DFT results

Within r²SCAN, CuBS2 [I-42d] (ε_biax = +1% in the (110) plane) is found to have a ΔE vs. the undeformed cell of 2.252 meV/atom and a mean biaxial stress (tension positive) of 2.537 GPa.

Within GGA-PBEsol, CaBaS2O8 [R-3] is found to have a low-frequency dielectric constant of 9.

Within r²SCAN, Zn2MgS3 [Imm2] (same cell size and shape as MgZn2Se3) is found to have an average nearest-neighbor distance of 2.462 angstrom and a mean distance between the sulfur site and the 4 closest atoms of 2.495 angstrom.

BiRb2SbO4 [C2] was studied in LDA, where its harmonic average of the effective mass of holes over crystal directions equals 1.761 m₀, its highest Γ-point phonon frequency of the simulation cell equals 565.9 cm^-1 and its mixing energy relative to RbSbO2 and RbBiO2 in the C2/c structure equals -0.417 meV/atom.

Within LDA, NiAsS4 [C2/m] is found to have a volume per atom of 17 Å³/atom.

Within SevenNet-l3i5 (machine-learned potential), SnCuInS3 [P2_1/m] is found to have a formation energy from the elements of -0.4 eV per atom.

Within rVV10, Ga2NiS4 [C2/m] is found to have a magnetic moment of 0.0 μB/atom.

Within rev-vdW-DF2, ordered Zr0.5Ti0.5C [Pmmn] is found to have a N(E) within ~0.2 eV of EF of 0.150 states/eV per atom.

Within r²SCAN, ordered Mg0.25Cd0.75Te [I-42m] is found to have a Hill-averaged shear modulus GH of 13.93 GPa, a polycrystalline Young's modulus (Hill) of 37.44 GPa, an elastic stiffness c11 of 51.10 GPa, an elastic stiffness c12 of 34.37 GPa and an elastic stiffness c13 of 34.30 GPa.

Within HSE06+D3, TiP2O6F2 [P-3m1] (ε_biax = +1.5% in the (0001) plane) is found to have a cell length a of 5.296 angstrom, a volumetric mass density of 2.825 g/cc, an average nearest-neighbor distance of 1.551 angstrom, a smallest first-neighbour distance of phosphorus of 1.506 angstrom, a longest P bond length in the first coordination shell of 1.543 angstrom and an ε⊥ (normal to the (0001) plane) of -1.886 %.

Nowotny–Juza ZnLiN was studied in GGA-PBEsol, where its volume per atom equals 10 Å³/atom. When it is measured, the volume is 9.67 Å³/atom (diffraction).

Al3AsSb2 [Imm2] was studied in CAM-B3LYP, where its calculated band gap Eg equals 4.4 eV.

Within r²SCAN+D3(BJ)-ATM, BiLa3S3 [C2/m] is found to have a formation energy from the elements of -2.1 eV per atom.

MnFe2Ru [I4/mmm] was studied in OFR2, where its volume per atom equals 11 Å³/atom.

Within GGA-PBEsol, AlCu2Ti [P6_3/mmc] is found to have an electrical resistivity at 300 K of 29 μΩ·cm.

Zn2Cd3SSe4 [R3m] was studied in r²SCAN, where its me* equals 0.11 m₀.